Simulation summary

r²SCAN predicts that GaAlS3 [P31c] has a magnetic moment of 0.00 μB per atom.
r²SCAN gives CaYMnNbO6 [Pc, No. 7] a density of 5.09 g/cm³, an energy above competing phases of 5 meV/atom and a cohesive energy of 6.41 eV/atom.
r²SCAN predicts that gold has a density of 18.65 g/cm³, an energy above competing phases of 2 meV/atom, a cohesive energy of 3.42 eV/atom and a states at Fermi level of 0.27 per eV per atom. Experiment gives Au (Fm-3m) a density of 19.32 g/cm³ (fcc, 273 K) and a cohesive energy of 88 kcal/mol (sublimation enthalpy).
r²SCAN predicts that BaAgP [P63/mmc] has a theoretical band gap of 0.41 eV.
r2SCAN+rVV10 predicts that MgZn7Se8 [F-43m, No. 216] has a shear modulus of 27 GPa and a Young's modulus of 72 GPa.
r2SCAN+U predicts that strontium ferrate(IV) [P63/mmc, No. 194] has a largest atomic moment of 3.68 μB, a magnetisation of 0.00 T, a size of the spin polarisation at Fermi level of 0.00 % and a lead of parallel spins over the best other order of -7 meV per magnetic atom. When SrFeO3 (Pm-3m) is measured, the saturation moment per atom is 0.7 μB (in a saturating field, 4 K, pulsed-field magnetization along [111]). When SrFeO3 (cubic perovskite, Pm-3m) is measured, the ordered moment is 2.7 μB (for Fe, spiral order, near-stoichiometric oxygen).
r²SCAN gives the (010) surface of IrVO4 [Cmmm] a work function of 6.28 eV.
r²SCAN gives Ge2MoN4 [P21/m, No. 11] a density of 5.44 g/cm³, an energy above competing phases of 278 meV/atom and a cohesive energy of 4.72 eV/atom.
r²SCAN gives orthorhombic manganese phosphide a magnetic moment of 0.00 μB per atom. As measured, it has a saturation moment per atom of 0.65 μB (saturation moment per Mn atom).
HSE06 gives InGa3O6 [P-1, No. 2] a theoretical band gap of 3.71 eV. Experimentally, In0.5Ga1.5O3 (alloy, monoclinic beta-Ga2O3 type (dominant), C2/m) has a band gap of 4.55 eV (film).
r²SCAN gives CoPdPt2 [P4/mmm, No. 123] a magnetic moment of 0.77 μB per atom.
r²SCAN gives the GeSi2O6 (11-21) surface [P32, No. 145] a surface energy of 1.43 J/m².
HSE06 predicts that Mg17OsS18 [Pmmm] has a theoretical band gap with spin-orbit coupling of 1.81 eV.
r²SCAN predicts that Mn4NiBi2 [I4/mcm, No. 140] has a volume of 19.2 Å³ per atom.
optB86b-vdW predicts that Cs2K7Sb3 [P-3m1, No. 164] has a magnetic moment of 0.00 μB per atom.
r²SCAN predicts that the calcium oxide (150) surface [Cmcm, No. 63] has a surface energy of 0.81 J/m². When CaO (Fm-3m) is measured, the mean surface energy is 1.37 J/m² (powder, 296 K, surface enthalpy from heat of solution, heat of dissolution).
HSE06 with spin-orbit coupling predicts that zinc-blende GeSi [F-43m] has an excess of the least direct gap over the band gap by HSE06 with spin-orbit coupling of 1.54 eV and a narrowing of HSE06's band gap by spin-orbit coupling of 0.06 eV.
r²SCAN gives CsLi3I4 [Cmcm, No. 63] a shear modulus of 6 GPa and a Young's modulus of 16 GPa.
r²SCAN predicts that the Zr6SiBr8Cl4 (001) surface [P-1, No. 2] has an ionization energy of 3.70 eV.
r²SCAN gives NbSiO4 [I41/amd] a largest atomic moment of 0.54 μB, a magnetisation of 0.00 T and a lead of parallel spins over the best other order of -13 meV per magnetic atom.
vdW-DF-cx gives GaSe [P-3m1] a density of 5.04 g/cm³ and an energy above competing phases of 5 meV/atom. As measured, GaSe (hexagonal) has a density of 5.03 g/cm³ (300 K).
r2SCAN+rVV10 predicts that the (0001) surface of LiAlNb2Se4Cl3 [R3] has a surface energy of 0.07 J/m².
r²SCAN predicts that BaLaPd2As2O2 [Pmma, No. 51] has a volume of 20.9 Å³ per atom.
r²SCAN predicts that CsHf12B27 [P-3m1, No. 164] has a surface energy of the lowest termination of the easiest face of 0.02 J/m² and a work function of the lowest termination of the easiest face of 1.31 eV.